Simulation summary

Formula; Symmetry; lab value; Theory; Result
Bi2Ba4O9; P6_3/mmc; -; HSE; theoretical least direct gap 3.37 eV
LiCaSb; Pnma; -; HSE; "theoretical least direct gap 1.22 eV; theoretical band gap with spin-orbit coupling 1.06 eV"
CdAgF3; R3c; -; HSE; theoretical least direct gap 3.13 eV
Li2CuSb; F-43m; -; HSE; "theoretical least direct gap 1.93 eV; theoretical band gap with spin-orbit coupling 0.75 eV"
As2Se5; P21/c; -; HSE; theoretical least direct gap 2.27 eV
LiScO2; I41/amd; -; HSE; theoretical least direct gap 5.78 eV
GaZnPS; Pmm2; -; HSE; "theoretical least direct gap 1.85 eV; theoretical band gap with spin-orbit coupling 1.73 eV"
γ-AgI; -; band gap = 2.8 eV (zincblende); HSE; "theoretical least direct gap 2.50 eV; theoretical band gap with spin-orbit coupling 2.23 eV"
MgCr2S4; Fd-3m; -; HSE; theoretical least direct gap 2.87 eV
Li4P2O8·4H2O; P2_1/c; -; HSE; theoretical least direct gap 6.49 eV
Ta3O7F; Cmmm; -; r²SCAN; theoretical least direct gap 2.52 eV
scheelite-type ZrGeO4; -; -; HSE; "theoretical least direct gap 5.98 eV; density 6.07 g/cm³; energy above competing phases -15 meV/atom"
SnRb2As2Se6; P-3; -; HSE; theoretical least direct gap 1.40 eV
NaGeTaO5; C2/c; -; r²SCAN; theoretical least direct gap 4.06 eV
AlZnSbTe; Pmn2_1; -; HSE; "theoretical least direct gap 2.13 eV; theoretical band gap with spin-orbit coupling 1.92 eV"
MnCd2Te3; P3m1; -; HSE; theoretical least direct gap 1.94 eV
ScBiO3; R3c; -; HSE; "theoretical least direct gap 4.49 eV; density 7.19 g/cm³; energy above competing phases 37 meV/atom"
double perovskite CaSr2TeO6; -; -; HSE; theoretical least direct gap 5.48 eV
Ba2H3Br; P-3m1; -; HSE; theoretical least direct gap 3.43 eV
Ba3AsP2; P-62m; -; HSE; theoretical least direct gap 1.29 eV
chalcopyrite GaLiTe2; -; band gap = 2.31 eV (chalcopyrite); HSE; theoretical least direct gap 2.64 eV
Ti4K2O9; C2/m; band gap = 3.54 eV (optical absorption edge); HSE; "theoretical least direct gap 4.98 eV; density 3.43 g/cm³; energy above competing phases -1 meV/atom"
Y2O2Se; P-3m1; -; HSE; theoretical least direct gap 3.40 eV
Mg4Bi2O9; P-3c1; -; HSE; "theoretical least direct gap 3.03 eV; density 6.40 g/cm³; energy above competing phases 20 meV/atom"